Relaxed structures from a DFT study of Ru on Si's site in HfSiO4 (I41/amd)

They can include metastable forms and reference structures, such as a clean host or a free molecule. Learned potentials proposed many of the starting structures, and made any amorphous part.

A periodic cell (Hf16O64RuSi15, charge -2, net moment 2 μB), relaxed in HSE06 with forces of up to 0.10 eV/Å left:
96
Lattice="6.5812 -6.5812 5.9708 6.5812 6.5812 5.9708 -6.5812 -6.5812 5.9708" pbc="T T T"
O -1.198 -1.596 2.636
O 1.232 -1.622 2.69
Si -0.006 -1.631 3.729
O 1.345 1.275 3.676
Hf 3.286 1.615 3.818
O 3.375 -0.466 4.138
O 3.305 -2.881 4.176
O -0.012 -2.877 4.782
O -0.103 -0.49 4.874
Hf -0.006 -4.943 5.226
Si 3.288 -1.649 5.225
O 4.446 -5.043 5.575
O -4.492 -4.86 5.623
O -2.084 -4.934 5.662
O 2.059 -4.948 5.669
O 4.532 1.639 5.674
O 2.107 1.698 5.798
O 2.057 -1.633 6.274
O 4.471 -1.558 6.311
Hf 6.551 -1.653 6.632
Si -3.313 -4.943 6.732
Si 3.305 -4.943 6.72
Hf -0.02 -1.662 6.704
Hf 6.592 5.013 6.666
O 6.206 -3.592 6.772
Si 3.347 1.66 6.785
O 6.724 -6.202 6.864
O -0.003 -6.148 7.115
O -0.007 -3.736 7.117
O 6.573 0.443 7.141
O 6.589 2.872 7.15
O -3.295 -6.175 7.775
O 3.341 -6.135 7.815
O -3.333 -3.748 7.827
O 3.316 -3.704 7.758
O 3.335 0.439 7.848
O 3.378 2.881 7.845
Hf -3.293 -8.227 8.214
Hf 3.317 -8.201 8.209
Si 0.012 -4.942 8.209
Ru 6.818 -4.699 8.209
Hf 3.291 -1.649 8.207
Si 6.575 1.656 8.212
O -1.205 -8.185 8.574
O 1.236 -8.139 8.575
O -1.235 -1.718 8.592
O 1.207 -1.695 8.584
O 5.343 -1.651 8.646
O 7.77 -1.691 8.593
O -1.201 -4.946 9.279
O 1.229 -4.929 9.271
O 5.37 1.642 9.306
O 7.782 1.637 9.303
Si 0.017 -8.171 9.636
O 5.316 -4.794 9.556
Si -0.01 -1.693 9.652
Si 6.575 -1.669 9.688
Hf 9.856 1.623 9.719
Hf 3.289 1.657 9.726
Hf 3.369 -4.925 9.752
O 3.303 -9.422 10.112
O 3.29 -7.011 10.136
O 9.863 -2.874 10.132
O 3.251 -2.843 10.11
O 9.841 -0.465 10.1
O 3.267 -0.423 10.144
O 0.059 -9.411 10.624
O -0.029 -0.453 10.648
O -0.005 -6.986 10.748
O 0.004 -2.876 10.756
O 6.657 -2.847 10.798
O 6.584 -0.439 10.757
Hf -0.029 -11.519 11.175
Si 3.28 -8.226 11.198
Hf 6.581 -4.964 11.216
Hf 0.016 -4.92 11.195
Si 3.286 -1.651 11.196
Si 9.873 -1.657 11.193
O 2.061 -4.934 11.635
O 4.484 -4.965 11.743
O 4.514 -1.67 12.248
O 4.472 -8.258 12.291
O 2.064 -8.237 12.261
O 2.093 -1.687 12.282
O 8.677 -1.633 12.278
O 11.089 -1.647 12.256
Si 3.244 -4.947 12.739
Hf 6.595 -1.647 12.664
O 6.577 -6.173 13.135
O 6.581 -3.706 13.13
O 3.22 -6.172 13.798
O 3.242 -3.73 13.808
Hf 3.265 -8.254 14.183
Si 6.582 -4.936 14.181
O 5.345 -4.938 15.226
O 7.812 -4.938 15.232

A periodic cell (Hf16O64RuSi15, charge -3, net moment 1 μB), relaxed in HSE06 with forces of up to 0.11 eV/Å left:
96
Lattice="6.5812 -6.5812 5.9708 6.5812 6.5812 5.9708 -6.5812 -6.5812 5.9708" pbc="T T T"
O -1.198 -1.611 2.655
O 1.239 -1.639 2.681
Si 0.01 -1.641 3.731
Hf 3.308 1.613 3.815
O 3.292 -0.471 4.126
O 3.337 -2.889 4.206
O -0.012 -2.871 4.793
O -0.009 -0.471 4.841
Hf 0.003 -4.943 5.215
Si 3.277 -1.639 5.237
O 4.384 -5.255 5.526
O -4.453 -4.961 5.602
O -2.057 -4.951 5.656
O 2.046 -4.922 5.668
O 4.538 1.619 5.684
O 2.107 1.617 5.752
O 2.046 -1.657 6.289
O 4.443 -1.436 6.317
Si -3.287 -4.967 6.725
Si 3.31 -4.958 6.71
O 5.654 -3.587 6.671
Hf 6.527 -1.801 6.669
Hf -0.007 -1.635 6.725
Hf 6.596 5.112 6.72
Si 3.333 1.64 6.771
O 0.004 -6.149 7.118
O 6.656 -6.084 7.056
O -0.004 -3.721 7.136
O 6.586 2.881 7.145
O 6.61 0.414 7.158
O -3.25 -6.183 7.788
O 3.314 -6.147 7.813
O -3.26 -3.743 7.789
O 3.248 -3.714 7.757
O 3.352 2.88 7.814
Ru 7.059 -4.182 7.948
O 3.306 0.442 7.859
Hf -3.275 -8.233 8.224
Hf 3.32 -8.207 8.211
Si 0.03 -4.939 8.216
Hf 3.284 -1.649 8.208
Si 6.578 1.65 8.197
O -1.184 -8.231 8.627
O 1.249 -8.145 8.578
O 7.74 -1.973 8.618
O -1.231 -1.664 8.626
O 1.203 -1.653 8.621
O 5.322 -1.61 8.66
O -1.185 -4.945 9.284
O 1.239 -4.94 9.283
O 5.371 1.644 9.294
O 7.787 1.658 9.295
O 5.358 -4.866 9.437
O 7.955 -4.978 9.506
Si 0.059 -8.188 9.675
Hf 3.433 -4.929 9.719
Si -0.009 -1.662 9.701
Si 6.543 -1.706 9.703
Hf 3.272 1.643 9.72
Hf 9.865 1.604 9.709
O 3.302 -9.43 10.126
O 3.303 -7.018 10.135
O 3.279 -2.851 10.126
O 9.937 -2.886 10.144
O 9.744 -0.503 10.057
O 3.286 -0.438 10.138
O 0.211 -9.419 10.68
O -0.018 -0.435 10.737
O 6.635 -0.445 10.726
O 0.005 -6.993 10.754
O 0.006 -2.868 10.769
O 6.551 -2.84 10.85
Hf 6.586 -4.953 11.101
Si 3.286 -8.225 11.208
Hf 0.038 -4.934 11.21
Si 9.878 -1.659 11.19
Si 3.291 -1.65 11.205
Hf -0.051 -11.488 11.319
O 2.083 -4.933 11.635
O 4.511 -4.953 11.71
O 2.097 -8.211 12.302
O 4.504 -8.241 12.28
O 8.675 -1.663 12.268
O 2.092 -1.649 12.289
O 4.512 -1.648 12.275
O 11.09 -1.607 12.262
Si 3.273 -4.945 12.721
Hf 6.598 -1.663 12.689
O 6.567 -6.17 13.13
O 6.608 -3.703 13.135
O 3.247 -6.171 13.786
O 3.261 -3.724 13.79
Hf 3.283 -8.267 14.174
Si 6.584 -4.935 14.187
O 7.818 -4.951 15.229
O 5.338 -4.91 15.222

A periodic cell (Hf16O64RuSi15, charge -4), relaxed in HSE06 with forces of up to 0.18 eV/Å left:
96
Lattice="6.5812 -6.5812 5.9708 6.5812 6.5812 5.9708 -6.5812 -6.5812 5.9708" pbc="T T T"
O -1.219 -1.63 2.648
O 1.209 -1.641 2.662
Si -0.01 -1.641 3.721
Hf 3.302 1.62 3.835
O 3.298 -0.466 4.14
O 3.324 -2.882 4.189
O -0.012 -2.862 4.782
O -0.028 -0.47 4.831
Hf -0.126 -4.948 5.171
Si 3.28 -1.65 5.232
O 4.361 -5.26 5.515
O -4.49 -5.071 5.502
O -2.031 -4.936 5.48
O 2.024 -4.917 5.654
O 4.537 1.612 5.69
O 2.103 1.627 5.775
O 2.048 -1.652 6.283
O 4.458 -1.477 6.304
Si 3.273 -4.97 6.692
O 5.678 -3.631 6.654
Hf 6.544 -1.846 6.658
Hf -0.017 -1.656 6.707
Hf 6.565 5.07 6.701
Si 3.335 1.64 6.791
O 6.559 -6.123 7.042
O -0.029 -6.16 7.102
Si -4.177 -4.794 7.076
O -0.035 -3.713 7.14
O 6.646 0.386 7.114
O 6.612 2.867 7.093
O 3.251 -3.725 7.749
O 3.29 -6.156 7.804
O -3.482 -6.118 7.834
O -3.166 -3.701 7.804
O 3.321 0.421 7.844
O 3.356 2.894 7.804
Ru 6.995 -4.336 7.963
Si 6.614 1.631 8.14
Hf -3.311 -8.161 8.203
Hf 3.293 -8.221 8.21
Si -0.016 -4.948 8.189
Hf 3.282 -1.649 8.199
O -1.215 -8.215 8.616
O 1.219 -8.15 8.56
O 7.731 -2.031 8.612
O -1.237 -1.651 8.611
O 1.197 -1.667 8.606
O 5.331 -1.661 8.63
O 5.384 1.633 9.175
O -1.206 -4.994 9.289
O 1.205 -4.95 9.256
O 7.795 1.656 9.252
O 5.335 -4.861 9.457
O 7.917 -5.004 9.567
Si 0.033 -8.199 9.657
Hf 3.409 -4.931 9.705
Si -0.017 -1.675 9.679
Si 6.538 -1.727 9.692
Hf 9.827 1.615 9.708
Hf 3.348 1.628 9.799
O 9.726 -0.506 10.049
O 3.262 -9.409 10.109
O 3.283 -7.011 10.129
O 3.266 -2.868 10.134
O 3.289 -0.482 10.084
O 9.928 -2.888 10.163
O 0.184 -9.436 10.656
O 0.002 -7.021 10.749
O -0.019 -2.886 10.739
O -0.038 -0.459 10.724
O 6.629 -0.463 10.697
O 6.521 -2.851 10.849
Hf 6.565 -4.959 11.143
Hf -0.069 -11.515 11.248
Si 3.281 -8.221 11.201
Hf 0.031 -4.958 11.177
Si 9.855 -1.652 11.19
Si 3.273 -1.644 11.194
O 2.074 -4.934 11.61
O 4.493 -4.95 11.714
O 2.092 -8.223 12.297
O 4.501 -8.205 12.264
O 8.649 -1.659 12.261
O 2.06 -1.634 12.261
O 4.481 -1.616 12.277
O 11.068 -1.609 12.257
Si 3.252 -4.926 12.719
Hf 6.571 -1.65 12.671
O 6.554 -6.171 13.116
O 6.577 -3.701 13.132
O 3.227 -6.156 13.778
O 3.236 -3.692 13.771
Hf 3.287 -8.279 14.174
Si 6.581 -4.94 14.182
O 7.808 -4.959 15.211
O 5.327 -4.919 15.218

A periodic cell (Hf16O64RuSi15, charge -2, net moment 4 μB), relaxed in HSE06 with forces of up to 0.13 eV/Å left:
96
Lattice="6.5812 -6.5812 5.9708 6.5812 6.5812 5.9708 -6.5812 -6.5812 5.9708" pbc="T T T"
O -1.212 -1.623 2.655
O 1.224 -1.613 2.683
Si -0.007 -1.642 3.732
O 1.376 1.259 3.657
Hf 3.317 1.625 3.827
O 3.374 -0.459 4.144
O 3.295 -2.873 4.169
O -0.007 -2.887 4.785
O -0.072 -0.505 4.883
Hf -0.015 -4.953 5.226
Si 3.289 -1.647 5.225
O 4.431 -5.014 5.567
O -4.505 -4.899 5.629
O -2.093 -4.94 5.654
O 2.049 -4.943 5.666
O 4.531 1.645 5.677
O 2.1 1.707 5.787
O 2.065 -1.643 6.281
O 4.478 -1.559 6.305
Hf 6.562 -1.621 6.624
Si -3.315 -4.944 6.732
Si 3.295 -4.945 6.718
Hf -0.012 -1.669 6.71
Hf 6.579 5.04 6.68
O 6.183 -3.561 6.79
Si 3.337 1.662 6.782
O 6.551 -6.187 6.913
O -0.008 -6.154 7.12
O -0.011 -3.74 7.121
O 6.571 0.454 7.133
O 6.587 2.878 7.149
O -3.276 -6.17 7.781
O 3.314 -6.15 7.796
O -3.288 -3.735 7.814
O 3.325 -3.713 7.765
O 3.326 0.436 7.839
O 3.364 2.876 7.848
Hf -3.295 -8.219 8.213
Hf 3.311 -8.207 8.209
Si 0.02 -4.948 8.211
Ru 6.978 -4.535 8.208
Hf 3.299 -1.651 8.207
Si 6.569 1.663 8.21
O -1.208 -8.194 8.583
O 1.232 -8.153 8.572
O -1.227 -1.701 8.6
O 1.216 -1.697 8.589
O 5.348 -1.632 8.639
O 7.784 -1.643 8.606
O -1.191 -4.948 9.287
O 1.234 -4.931 9.272
O 5.364 1.637 9.302
O 7.777 1.633 9.299
O 5.331 -4.969 9.508
Si 0.019 -8.182 9.64
Hf 3.395 -4.938 9.738
Si -0.001 -1.687 9.657
Si 6.575 -1.67 9.688
Hf 3.278 1.648 9.725
Hf 9.85 1.63 9.713
O 3.293 -9.434 10.122
O 3.274 -7.02 10.133
O 3.279 -2.854 10.115
O 9.862 -2.869 10.124
O 9.852 -0.457 10.105
O 3.27 -0.433 10.134
O 0.069 -9.418 10.634
O 0.002 -6.987 10.745
O -0.006 -0.446 10.659
O 0.003 -2.871 10.757
O 6.619 -2.861 10.791
O 6.577 -0.448 10.766
Hf -0.051 -11.534 11.186
Si 3.282 -8.231 11.198
Hf 6.567 -4.986 11.205
Hf 0.027 -4.909 11.195
Si 3.285 -1.652 11.196
Si 9.869 -1.655 11.193
O 2.067 -4.935 11.634
O 4.491 -4.943 11.731
O 2.07 -8.238 12.269
O 4.48 -8.247 12.286
O 2.083 -1.659 12.276
O 4.505 -1.667 12.258
O 11.08 -1.663 12.258
O 8.665 -1.644 12.268
Si 3.251 -4.938 12.734
Hf 6.587 -1.658 12.665
O 6.574 -6.175 13.131
O 6.573 -3.712 13.129
O 3.236 -6.163 13.791
O 3.24 -3.722 13.803
Hf 3.275 -8.244 14.183
Si 6.578 -4.94 14.181
O 5.343 -4.943 15.23
O 7.807 -4.947 15.233

A periodic cell (Hf16O64RuSi15, charge -2, net moment 2 μB), relaxed in HSE06:
96
Lattice="6.5812 -6.5812 5.9708 6.5812 6.5812 5.9708 -6.5812 -6.5812 5.9708" pbc="T T T"
O -1.208 -1.611 2.649
O 1.226 -1.617 2.688
Si -0.008 -1.638 3.732
O 1.372 1.265 3.675
Hf 3.307 1.608 3.829
O 3.378 -0.472 4.141
O 3.295 -2.88 4.17
O -0.01 -2.883 4.783
O -0.089 -0.5 4.879
Hf -0.01 -4.946 5.225
Si 3.283 -1.654 5.225
O 4.436 -5.029 5.57
O -4.504 -4.889 5.635
O -2.091 -4.932 5.663
O 2.053 -4.947 5.667
O 4.537 1.639 5.679
O 2.11 1.697 5.798
O 2.057 -1.643 6.28
O 4.465 -1.557 6.308
Hf 6.545 -1.63 6.621
Si -3.316 -4.954 6.735
Si 3.299 -4.945 6.718
Hf -0.019 -1.661 6.708
Hf 6.586 5.043 6.685
O 6.197 -3.565 6.773
Si 3.348 1.658 6.787
O 6.632 -6.175 6.918
O -0.003 -6.149 7.116
O -0.009 -3.737 7.119
O 6.579 0.453 7.14
O 6.59 2.882 7.151
O -3.272 -6.179 7.781
O 3.325 -6.145 7.801
O -3.355 -3.752 7.825
O 3.321 -3.711 7.762
O 3.333 0.438 7.848
O 3.376 2.876 7.848
Hf -3.296 -8.227 8.213
Hf 3.314 -8.205 8.21
Si 0.021 -4.943 8.21
Ru 6.931 -4.585 8.209
Hf 3.291 -1.652 8.208
Si 6.575 1.665 8.211
O -1.207 -8.186 8.574
O 1.232 -8.142 8.572
O -1.234 -1.706 8.601
O 1.205 -1.689 8.591
O 7.766 -1.712 8.596
O 5.34 -1.627 8.639
O -1.192 -4.939 9.281
O 1.238 -4.927 9.269
O 5.37 1.642 9.304
O 7.781 1.636 9.301
O 5.343 -4.887 9.502
Si 0.015 -8.17 9.634
Hf 3.399 -4.932 9.736
Si -0.009 -1.683 9.661
Si 6.565 -1.672 9.686
Hf 9.857 1.625 9.713
Hf 3.282 1.652 9.729
O 3.29 -9.43 10.12
O 3.286 -7.017 10.133
O 9.869 -2.874 10.127
O 3.267 -2.849 10.112
O 9.835 -0.466 10.1
O 3.265 -0.428 10.141
O 0.056 -9.408 10.623
O -0.006 -6.981 10.742
O -0.02 -0.447 10.668
O 0.001 -2.869 10.759
O 6.629 -2.86 10.785
O 6.586 -0.447 10.758
Hf -0.041 -11.517 11.199
Si 3.277 -8.229 11.198
Hf 6.583 -4.978 11.193
Hf 0.029 -4.908 11.196
Si 3.284 -1.653 11.196
Si 9.87 -1.66 11.193
O 2.068 -4.936 11.633
O 4.491 -4.956 11.724
O 4.471 -8.264 12.291
O 2.063 -8.231 12.265
O 2.088 -1.67 12.28
O 4.509 -1.672 12.251
O 11.082 -1.651 12.258
O 8.669 -1.647 12.271
Si 3.254 -4.946 12.73
Hf 6.589 -1.654 12.662
O 6.577 -6.171 13.133
O 6.581 -3.708 13.127
O 3.231 -6.171 13.791
O 3.247 -3.732 13.801
Hf 3.268 -8.25 14.181
Si 6.583 -4.936 14.181
O 5.347 -4.94 15.229
O 7.81 -4.938 15.234

A periodic cell (Hf16O64RuSi15, net moment 2 μB), relaxed in HSE06 with forces of up to 0.23 eV/Å left:
96
Lattice="6.5812 -6.5812 5.9708 6.5812 6.5812 5.9708 -6.5812 -6.5812 5.9708" pbc="T T T"
O -1.201 -1.592 2.64
O 1.207 -1.602 2.651
Si -0.002 -1.627 3.731
Hf 3.322 1.641 3.778
O 3.289 -2.854 4.149
O 3.307 -0.433 4.154
O -0.002 -2.859 4.788
O -0.026 -0.448 4.845
Hf 0.001 -4.937 5.225
Si 3.292 -1.645 5.225
O 4.49 -4.963 5.606
O -4.489 -4.911 5.605
O -2.077 -4.935 5.662
O 2.077 -4.939 5.662
O 2.103 1.65 5.732
O 4.524 1.645 5.657
O 2.083 -1.648 6.3
O 4.504 -1.629 6.295
Si -3.31 -4.935 6.719
Si 3.311 -4.939 6.719
Hf -0.003 -1.661 6.703
Hf 6.577 -1.616 6.672
Hf 6.584 4.905 6.672
Si 3.33 1.647 6.758
O 6.678 -6.185 6.872
O 6.484 -3.688 6.871
O 0.001 -6.144 7.118
O -0.001 -3.73 7.118
O 6.58 0.437 7.145
O 6.583 2.852 7.145
O -3.334 -6.144 7.799
O 3.345 -6.138 7.81
O -3.345 -3.736 7.81
O 3.335 -3.73 7.799
O 3.338 0.43 7.823
O 3.342 2.865 7.822
Hf -3.296 -8.222 8.211
Hf 3.301 -8.216 8.209
Si 0.001 -4.937 8.197
Ru 6.583 -4.935 8.21
Hf 3.296 -1.652 8.21
Si 6.581 1.645 8.223
O -1.214 -8.18 8.598
O 1.22 -8.176 8.599
O -1.22 -1.698 8.599
O 1.214 -1.694 8.598
O 5.374 -1.69 8.621
O 7.783 -1.7 8.61
O -1.208 -4.938 9.275
O 1.208 -4.935 9.276
O 5.375 1.646 9.303
O 7.788 1.644 9.302
O 7.83 -5.035 9.549
O 5.333 -4.841 9.549
Si 0.003 -8.188 9.662
Hf 3.261 -4.933 9.747
Si -0.003 -1.685 9.662
Si 6.584 -1.666 9.701
Hf 3.305 1.648 9.718
Hf 9.858 1.64 9.72
O 3.3 -9.426 10.113
O 3.285 -7.008 10.129
O 3.274 -2.859 10.126
O 9.878 -2.867 10.129
O 3.292 -0.438 10.12
O 9.863 -0.447 10.113
O 0.006 -9.415 10.689
O -0.005 -0.458 10.689
O 0.001 -6.994 10.764
O 0 -2.88 10.764
O 6.607 -2.845 10.815
O 6.583 -0.433 10.758
Hf -0.001 -11.518 11.095
Si 3.288 -8.224 11.196
Hf 0 -4.936 11.195
Si 3.29 -1.647 11.196
Si 9.875 -1.649 11.195
Hf 6.582 -4.937 11.296
O 2.058 -4.938 11.627
O 4.479 -4.943 11.702
O 2.071 -8.221 12.262
O 4.49 -8.236 12.278
O 2.078 -1.663 12.266
O 11.092 -1.652 12.262
O 4.499 -1.645 12.272
O 8.672 -1.637 12.277
Si 3.252 -4.939 12.729
Hf 6.586 -1.632 12.672
O 6.58 -6.163 13.132
O 6.582 -3.711 13.132
O 3.239 -6.157 13.793
O 3.243 -3.723 13.794
Hf 3.28 -8.238 14.183
Si 6.581 -4.937 14.181
O 5.355 -4.938 15.23
O 7.807 -4.935 15.23

A periodic cell (Hf16O64RuSi15), relaxed in HSE06 with forces of up to 0.14 eV/Å left:
96
Lattice="6.5812 -6.5812 5.9708 6.5812 6.5812 5.9708 -6.5812 -6.5812 5.9708" pbc="T T T"
O -1.203 -1.608 2.643
O 1.21 -1.61 2.653
Si 0 -1.633 3.73
Hf 3.327 1.643 3.774
O 3.291 -2.855 4.151
O 3.308 -0.433 4.152
O -0.001 -2.86 4.792
O -0.01 -0.442 4.833
Hf -0.001 -4.936 5.224
Si 3.293 -1.644 5.225
O -4.495 -4.927 5.617
O 4.494 -4.947 5.615
O -2.077 -4.936 5.658
O 2.077 -4.939 5.657
O 2.097 1.646 5.72
O 4.523 1.644 5.658
O 2.082 -1.646 6.3
O 4.504 -1.629 6.298
Si -3.304 -4.937 6.72
Si 3.304 -4.937 6.719
Hf -0.002 -1.659 6.702
Hf 6.582 -1.61 6.674
Hf 6.583 4.899 6.676
Si 3.322 1.645 6.754
O 6.598 -6.209 6.903
O 6.564 -3.664 6.903
O 0.001 -6.144 7.12
O 0.001 -3.729 7.12
O 6.581 0.438 7.144
O 6.582 2.851 7.144
O -3.326 -6.147 7.797
O 3.329 -6.139 7.806
O -3.329 -3.734 7.807
O 3.326 -3.728 7.797
O 3.328 0.43 7.822
O 3.331 2.862 7.819
Hf -3.297 -8.221 8.209
Hf 3.3 -8.219 8.213
Si 0 -4.937 8.197
Ru 6.582 -4.936 8.21
Hf 3.297 -1.652 8.211
Si 6.582 1.645 8.223
O -1.215 -8.19 8.6
O 1.218 -8.187 8.6
O -1.217 -1.687 8.601
O 1.215 -1.684 8.599
O 5.372 -1.682 8.623
O 7.784 -1.685 8.615
O -1.206 -4.937 9.277
O 1.206 -4.936 9.277
O 5.373 1.645 9.3
O 7.789 1.644 9.301
O 7.854 -4.954 9.517
O 5.309 -4.92 9.517
Si 0.001 -8.196 9.666
Hf 3.255 -4.937 9.748
Si 0 -1.678 9.666
Si 6.581 -1.66 9.701
Hf 3.304 1.646 9.719
Hf 9.859 1.644 9.714
O 3.298 -9.433 10.116
O 3.28 -7.011 10.127
O 3.273 -2.86 10.123
O 9.883 -2.861 10.126
O 3.291 -0.437 10.121
O 9.865 -0.442 10.115
O 0.001 -9.421 10.7
O -0.001 -0.453 10.7
O -0.001 -6.995 10.761
O 0.001 -2.878 10.762
O 6.592 -2.85 10.804
O 6.583 -0.433 10.763
Hf 0.001 -11.518 11.108
Si 3.289 -8.226 11.195
Hf 0.001 -4.937 11.197
Si 3.289 -1.648 11.195
Si 9.874 -1.648 11.196
Hf 6.58 -4.938 11.283
O 2.058 -4.936 11.63
O 4.485 -4.938 11.692
O 2.074 -8.216 12.264
O 4.496 -8.234 12.275
O 2.078 -1.663 12.268
O 11.087 -1.657 12.265
O 4.5 -1.646 12.269
O 8.668 -1.639 12.276
Si 3.259 -4.937 12.726
Hf 6.581 -1.634 12.675
O 6.582 -6.16 13.126
O 6.582 -3.713 13.126
O 3.25 -6.155 13.79
O 3.254 -3.721 13.792
Hf 3.281 -8.236 14.178
Si 6.581 -4.937 14.181
O 5.358 -4.937 15.237
O 7.805 -4.937 15.236

A periodic cell (Hf16O64RuSi15, charge -1, net moment 3 μB), relaxed in HSE06 with forces of up to 0.10 eV/Å left:
96
Lattice="6.5812 -6.5812 5.9708 6.5812 6.5812 5.9708 -6.5812 -6.5812 5.9708" pbc="T T T"
O -1.184 -1.582 2.618
O 1.233 -1.63 2.684
Si -0.002 -1.625 3.73
Hf 3.275 1.619 3.785
O 3.351 -0.456 4.138
O 3.31 -2.878 4.173
O -0.01 -2.864 4.786
O -0.115 -0.465 4.859
Hf 0.001 -4.937 5.226
Si 3.289 -1.648 5.224
O 4.472 -5.051 5.591
O -4.472 -4.822 5.591
O -2.073 -4.927 5.663
O 2.072 -4.947 5.664
O 4.52 1.638 5.658
O 2.098 1.68 5.747
O 2.059 -1.627 6.276
O 4.481 -1.586 6.311
Si -3.311 -4.934 6.719
Si 3.312 -4.939 6.72
Hf -0.021 -1.659 6.704
Hf 6.554 -1.662 6.666
Hf 6.606 4.952 6.665
O 6.927 -6.205 6.847
O 6.236 -3.668 6.847
Si 3.331 1.658 6.763
O 0.003 -6.144 7.121
O -0.003 -3.73 7.121
O 6.574 0.431 7.142
O 6.59 2.859 7.142
O -3.307 -6.169 7.766
O 3.355 -6.121 7.832
O -3.355 -3.753 7.832
O 3.307 -3.704 7.765
O 3.322 0.442 7.832
O 3.358 2.881 7.822
Hf -3.285 -8.232 8.211
Hf 3.318 -8.2 8.208
Si 0 -4.937 8.207
Ru 6.583 -4.935 8.21
Hf 3.286 -1.641 8.209
Si 6.581 1.645 8.214
O -1.202 -8.196 8.589
O 1.236 -8.16 8.599
O -1.236 -1.714 8.599
O 1.203 -1.678 8.589
O 7.765 -1.711 8.588
O 5.349 -1.663 8.655
O -1.214 -4.945 9.278
O 1.214 -4.929 9.279
O 5.374 1.648 9.3
O 7.788 1.642 9.3
O 7.85 -5.284 9.573
O 5.313 -4.592 9.573
Si 0.014 -8.187 9.658
Si -0.014 -1.687 9.658
Si 6.584 -1.667 9.701
Hf 9.86 1.622 9.72
Hf 3.303 1.666 9.716
Hf 3.307 -4.91 9.753
O 3.322 -9.407 10.097
O 3.304 -6.995 10.138
O 9.859 -2.879 10.138
O 3.231 -2.836 10.109
O 9.841 -0.466 10.097
O 3.271 -0.415 10.144
O 0.036 -9.42 10.674
O -0.036 -0.454 10.673
O -0.006 -6.998 10.763
O 0.007 -2.875 10.763
O 6.696 -2.828 10.829
O 6.591 -0.428 10.757
Hf -0.001 -11.519 11.132
Si 3.283 -8.22 11.196
Hf -0.001 -4.936 11.195
Si 9.88 -1.654 11.195
Si 3.293 -1.644 11.196
Hf 6.582 -4.937 11.259
O 2.062 -4.931 11.628
O 4.483 -4.973 11.718
O 4.522 -1.666 12.248
O 4.47 -8.258 12.295
O 2.058 -8.24 12.254
O 2.1 -1.706 12.283
O 8.692 -1.615 12.294
O 11.105 -1.633 12.253
Si 3.25 -4.95 12.733
Hf 6.604 -1.634 12.673
O 6.577 -6.165 13.13
O 6.585 -3.709 13.13
O 3.223 -6.173 13.792
O 3.259 -3.735 13.803
Hf 3.264 -8.255 14.183
Si 6.582 -4.937 14.181
O 5.353 -4.94 15.231
O 7.81 -4.933 15.232

A periodic cell (Hf16O64RuSi15, charge +4), relaxed in DD-RSH-CAM with forces of up to 0.32 eV/Å left:
96
Lattice="6.5812 -6.5812 5.9708 6.5812 6.5812 5.9708 -6.5812 -6.5812 5.9708" pbc="T T T"
O 0.416 0.323 1.231
O 1.184 -1.651 2.647
O -1.203 -1.576 2.618
Si -0.023 -1.624 3.728
Hf 3.383 1.647 3.739
O 3.316 -2.865 4.115
O 3.264 -0.437 4.139
O -0.031 -0.359 4.749
O -0.017 -2.828 4.801
Hf -0.015 -4.937 5.23
Si 3.272 -1.66 5.206
O -4.502 -4.932 5.608
O 2.435 -4.933 5.574
O 2.057 1.646 5.631
O 4.475 1.647 5.619
O -2.072 -4.936 5.654
O 4.483 -1.672 6.286
O 2.062 -1.645 6.283
O 5.04 -4.939 6.388
Si -3.291 -4.934 6.701
Hf -0.016 -1.674 6.719
Hf 6.551 -1.47 6.687
Si 3.27 1.646 6.707
Hf 6.55 4.761 6.688
Si 3.438 -4.935 6.82
O 0.03 -6.128 7.096
O 0.03 -3.744 7.095
O 6.538 0.473 7.133
O 6.539 2.819 7.134
O 6.981 -3.609 7.213
O -3.375 -6.122 7.797
O -3.372 -3.746 7.797
O 3.296 0.445 7.779
O 3.297 2.847 7.78
O 3.225 -6.143 7.86
O 3.234 -3.728 7.864
Ru 6.514 -4.94 8.07
Hf -3.292 -8.228 8.196
Hf 3.256 -8.235 8.213
Si -0.028 -4.935 8.17
Hf 3.257 -1.635 8.212
Si 6.541 1.645 8.231
O -1.218 -8.204 8.617
O 1.177 -8.241 8.624
O -1.218 -1.667 8.617
O 5.377 -1.712 8.588
O 1.178 -1.631 8.624
O 7.765 -1.637 8.617
O 5.217 -4.981 9.084
O -1.239 -4.936 9.235
O 1.111 -4.935 9.304
O 7.689 -4.937 9.296
O 5.366 1.645 9.313
O 7.745 1.644 9.297
Hf 9.773 1.646 9.564
Si -0.023 -8.229 9.698
Hf 3.064 -4.934 9.729
Si 6.558 -1.668 9.697
Si -0.023 -1.642 9.698
Hf 3.322 1.646 9.666
O 3.281 -9.436 10.107
O 3.255 -7.015 10.131
O 3.255 -2.854 10.132
O 9.846 -2.851 10.11
O 3.28 -0.433 10.108
O 9.898 -0.423 10.086
O 6.547 -2.939 10.711
O -0.022 -9.437 10.795
O -0.035 -7.006 10.765
O -0.035 -2.864 10.766
O 6.564 -0.467 10.773
O -0.021 -0.433 10.793
Hf 0.109 -11.516 10.978
Si 3.268 -8.232 11.191
Hf -0.054 -4.935 11.174
Si 3.268 -1.637 11.191
Si 9.853 -1.628 11.177
Hf 6.563 -4.937 11.391
O 4.456 -4.934 11.535
O 2.014 -4.934 11.61
O 2.05 -8.224 12.26
O 4.476 -8.242 12.269
O 2.05 -1.646 12.261
O 4.476 -1.627 12.27
O 8.643 -1.646 12.253
O 11.064 -1.616 12.258
Si 3.263 -4.935 12.632
Hf 6.565 -1.616 12.69
O 6.503 -6.14 13.129
O 6.503 -3.731 13.127
O 3.263 -6.134 13.712
O 3.262 -3.735 13.712
Hf 3.289 -8.223 14.167
Si 6.512 -4.935 14.188
O 7.772 -4.934 15.186
O 5.343 -4.934 15.315
